formula & space group & case & theory & remark & result & expt. \\
\hline
cubic ZrPdCuIn & P-43m & - & r²SCAN & - & computed E$_{gap}$ 0.0 eV & - \\
CuRhNi2Al2 & Amm2 & - & LDA & doubtful: it includes the strain energy of another functional's geometry & formation energy from the elements -0.5 eV/atom & - \\
tetragonal V$_2$Ta$_5$ & I4/mmm & - & MACE-MPA-0 (machine-learned potential) & - & volume per atom 17 Å³ per atom & - \\
LiTaSe3 & Pnma & - & GGA-PBEsol & without LO-TO splitting & highest Γ-point phonon frequency 424 cm⁻¹ & - \\
AgI3 & R-3m & at 6 GPa & HSE & - & computed E$_{gap}$ 0.4 eV & - \\
orthorhombic Sc$_4$P$_3$S & Cmmm & - & r2SCAN+D3(BJ) & - & DOS within ~0.2 eV of E$_F$ 0.206 states/eV per atom & - \\
CaFeC & P4/nmm & - & GGA-PBEsol & - & computed E$_{gap}$ 0.0 eV & - \\
orthorhombic ordered Hf$_{0.25}$Zr$_{0.25}$Ti$_{1.5}$Ge & Amm2 & - & SCAN & - & computed E$_{gap}$ 0.0 eV & - \\
tetragonal TaPt$_2$Ni & I-4m2 & - & r2SCAN-L & - & DOS within ~0.2 eV of E$_F$ 0.388 states/eV per atom; mean carrier speed at the Fermi energy 4.733 10⁵ m/s; total-energy difference E − E_Pmmn 60.65 meV per atom & - \\
orthorhombic CoGe$_2$ & Cmce & - & vdW-DF2 & - & computed E$_{gap}$ 0.0 eV & CoGe2 (phase not stated): band gap 0 eV (metallic, no gap) \\
monoclinic Pd$_2$Ni$_3$B$_2$ & C2/m & - & r²SCAN & - & formation energy from the elements -0.2 eV/atom & - \\
monoclinic C$_4$H$_8$CuN$_2$O$_4$ & P2$_1$/c & - & rVV10 & - & computed E$_{gap}$ 0.9 eV & - \\
orthorhombic Mg$_2$C$_3$ & Pnnm & - & HSE & - & formation energy from the elements 0.1 eV/atom & formation enthalpy 79.5 kJ/mol (298 K) \\
rhombohedral Fe$_5$Co$_2$Pt & R3m & - & MVS & - & net spin moment 2.3 μB per atom & - \\
Sc2Ag2Cu2CdIn & P-4m2 & - & r²SCAN & - & formation energy from the elements -0.3 eV/atom & - \\
pyrite-type GeN2 & Pa-3 & - & MGGAC & - & CBM effective mass 0.52 m0 & - \\
orthorhombic KHg$_2$F$_5$ & Immm & - & PET-MAD-S 1.6 (machine-learned potential) & - & volume per atom 16 Å³ per atom & - \\
cubic Hf$_2$Ni$_{21}$C$_6$ & Fm-3m & - & GGA-PBE & - & volume per atom 10 Å³ per atom & - \\
monoclinic SrBi$_2$O$_4$ & C2/m & - & HSE06+D3 & - & unit-cell parameter a 19.75 Å; b lattice parameter 4.312 Å; c-axis lattice parameter 6.273 Å; D$_{calc}$ 7.137 g cm⁻³; average nearest-neighbour interatomic distance 2.115 Å; lattice angle β of the conventional cell 97.05 deg & a = 19.301, b = 4.356, c = 6.105 Å (X-ray powder diffraction, on the paper's own axes), density 7.392 g/cm³ (from XRD lattice parameters) \\
trigonal Mn$_7$Al$_2$ & P-3m1 & - & PET-OMat-S (machine-learned potential) & - & elastic stiffness c44 76.37 GPa; ν$_{VRH}$ 0.208; polycrystalline longitudinal sound velocity 5.907 km s⁻¹; polycrystalline transverse sound velocity 3.588 km s⁻¹; Debye temperature derived from elastic moduli 520.9 K & - \\
trigonal Hg$_2$Cd$_4$S$_3$Se$_3$ & P3m1 & +1.6% equibiaxial strain in (0001), other strain components zero & GW (G₀W₀@r2SCAN) & - & computed E$_{gap}$ 0.7 eV & - \\
hexagonal TiIn$_3$C$_3$ & P6$_3$/mmc & - & PET-OMat-S (machine-learned potential) & - & min. optical phonon freq. at Γ (imag. as negative) -296.1 cm⁻¹ & - \\
orthorhombic ZnSnAsP & I2$_1$2$_1$2$_1$ & uniaxial strain ε = +1.2% along [100] & GW (G₀W₀@r2SCAN) & - & computed minimum direct band gap 1.095 eV & - \\
monoclinic KAlSe$_2$ & C2/c & - & GGA-PBEsol & - & mean bond length between the Al site and its 4 nearest neighbours 2.402 Å & - \\